InAlMgO₄ (indium aluminum magnesium oxide) (R3m, No. 160) was studied in LDA, where its theoretical direct band gap equals 2.598 eV.

Within PBE+D3, Bi₃SbPO₄Cl (Cm, No. 8) ((001)-plane biaxial strain: +1.2%) is found to have a theoretical direct band gap of 1.073 eV.

Within revTPSS, 4H-SiC (P63mc configuration 1 prior to optimization) is found to have a theoretical direct band gap of 3.191 eV. Measurements on SiC (3C, F-43m) find a smallest direct gap of 6.0 eV (298 K).

Within WC, ordered Mg₀.₅Hg₀.₅F₂ (Cmmm, No. 65) ((100)-plane biaxial strain: -0.8%) is found to have a theoretical direct band gap of 2.288 eV.

beta-Y₂Si₂O₇ (C2/m, No. 12) was studied in HSE, where its theoretical direct band gap equals 6.660 eV.

Mg₃SeTe₂ (Imm2, No. 44) ((010) plane strained biaxially by +2.25%, remaining dimensions unchanged) was studied in GGA-PBEsol, where its theoretical direct band gap equals 1.991 eV.

ZrHfSiO₆ (P2, No. 3) (under 2 GPa pressure) was studied in HSE06@PBE, where its theoretical direct band gap equals 6.502 eV.

HfZrTi₂O₈ (hafnium zirconium titanium oxide) (C222, No. 21) ((100)-plane biaxial strain: +2%) was studied in HSE, where its theoretical direct band gap equals 3.765 eV.

monoclinic Y2O3 (C2/m) was studied in HSE, where its theoretical direct band gap equals 5.864 eV. Experimentally, Y2O3 (cubic, Ia-3) has a band gap of 5.6 eV.

Within HSE06@PBE, ordered WSe₀.₅Te₁.₅ (P3m1, No. 156) is found to have a theoretical direct band gap of 1.398 eV.

Within r²SCAN, an atomically thin sheet of WTe₂ (tungsten telluride) is found to have a theoretical direct band gap of 1.130 eV.

Within HSE06@PBE, Cd4S3Se (Cm) (at 6 GPa) is found to have a theoretical direct band gap of 1.966 eV.

Within HSE, BeTe (F-43m) is found to have a theoretical direct band gap of 4.480 eV. Experiment gives it a smallest direct gap of 4.1 eV (298 K).

Within LDA, wurtzite BP (P63mc) (+0.5% biaxial strain in the (0001) plane) is found to have a theoretical direct band gap of 2.745 eV. As measured, BP (F-43m) has a smallest direct gap of 4.25 eV (film, photo- and electroreflectance).

ordered Hf₀.₇₅Zr₀.₂₅O₂ (P4̄m2, No. 115) ((100)-plane biaxial strain: +2%) was studied in HSE06@PBE, where its theoretical direct band gap equals 6.381 eV.

ScTaCl₈ (scandium tantalum chloride) (P2, No. 3) was studied in PBEsol0, where its theoretical direct band gap equals 3.925 eV.

LiBSiO₄ (I4̄, No. 82) was studied in LDA, where its theoretical direct band gap equals 7.034 eV.

ZnSiO₃ (R32, No. 155) (+1.2% [0001] uniaxial strain) was studied in HSE06@PBE, where its theoretical direct band gap equals 5.272 eV.

Within GGA-PBEsol, CuAu-ordered GaAlAs2 (P-4m2) is found to have a theoretical direct band gap of 0.816 eV.

Within r²SCAN, Zn₃In₂S₆ (zinc indium sulfide) (P3m1, No. 156) is found to have a theoretical direct band gap of 0.373 eV. Experiment gives it a band gap of 2.8 eV (optical absorption).

TaNb₂AsO₁₀ (Pm, No. 6) was studied in RPBE, where its theoretical direct band gap equals 1.389 eV.

Within HSE06@PBE, Mg₃Zn₅S₄Se₄ (Pm, No. 6) (+1.5% [010] uniaxial strain) is found to have a theoretical direct band gap of 2.964 eV.

TiSnS₄ (titanium tin sulfide) (I4̄, No. 82) (-1.5% [001] uniaxial strain) was studied in r²SCAN, where its theoretical direct band gap equals 1.586 eV.

tetragonal Ruddlesden-Popper Sr₃Hf₂O₇ was studied in vdW-DF-cx, where its theoretical direct band gap equals 3.924 eV.

AlSb (aluminum antimonide) (+0.8% [110] uniaxial strain) was studied in GW (G0W0@PBEsol), where its theoretical direct band gap equals 1.963 eV. Measurements on unstrained AlSb (F-43m) find a smallest direct gap of 2.3 eV.

Within HSE06@PBE, KSrCl₃ (potassium strontium chloride) (P4/mbm, No. 127) is found to have a theoretical direct band gap of 6.000 eV.

BaBiO₂Cl (Cmcm, No. 63) ((001)-plane biaxial strain: -2%) was studied in HSEsol, where its theoretical direct band gap equals 4.433 eV. In the lab, unstrained BaBiO2Cl (Cmcm) shows a band gap of 3.71 eV (powder, UV-vis diffuse reflectance).

ordered Bi₂S₁.₅Te₁.₅ (R3m, No. 160) was studied in r2SCAN+rVV10, where its theoretical direct band gap equals 0.541 eV. In the lab, Bi2S1.5Te1.5 (alloy, R-3m) shows a band gap of 0.2 eV (ARPES at 10-80 K).

ordered Ge₀.₅Si₀.₅C (R3m, No. 160) (lattice parameters set to SnSiC₂ values) was studied in PBE0@PBE, where its theoretical direct band gap equals 4.196 eV.

Within GGA-PBE, MgZn₅O₆ (magnesium zinc oxide) (Cm, No. 8) (-2% [100] uniaxial strain) is found to have a theoretical direct band gap of 1.181 eV.

Within HSE, Bi4Se3Te3 (Pm) (+0.5% biaxial strain in the (001) plane) is found to have a theoretical direct band gap of 1.101 eV.

ordered Hf₀.₇₅Zr₀.₂₅Se₂ (C2/m, No. 12) was studied in revPBE, where its theoretical direct band gap equals 0.634 eV.